DFT results

compound & symmetry & theory & result & experimental value \\
\hline
CoPS$_4$ & C2/m & r2SCAN+rVV10 & formation energy per atom -0.4 eV atom⁻¹ & - \\
LaTh$_2$ & R$\bar{3}$m & isotropic Eliashberg theory in PBEsol & isotropic Eliashberg T$_c$ 2.9 K & - \\
Cu2Si3P5 & I-4m2 & r²SCAN & formation energy per atom -0.2 eV atom⁻¹ & - \\
FeOCl-type ZrNCl & - & r²SCAN & ε$_∞$ 5.00 & ZrNCl (R-3m): electronic permittivity 5 (in the basal plane, optical reflectivity) \\
SrSn$_2$P$_2$ & R$\bar{3}$m & r2SCAN with spin-orbit coupling & signed inversion gap at the r2SCAN level (positive if normal, negative if inverted) 0.11 eV & - \\
YRh$_2$B$_2$C & I4/mmm & r²SCAN & frequency of the lowest Γ-point optical mode 105 cm^-1; maximum phonon frequency ω$_{max}$ at the Gamma point (no NAC) 1270 cm^-1 & - \\
Sm3Ga5HfO14 & P1 & r²SCAN & shear modulus 51 GPa; modulus of elasticity 138 GPa & - \\
CsW$_4$S$_8$ & P$\bar{1}$ & r2SCAN+rVV10 & mean atomic volume 25 Å³/atom & - \\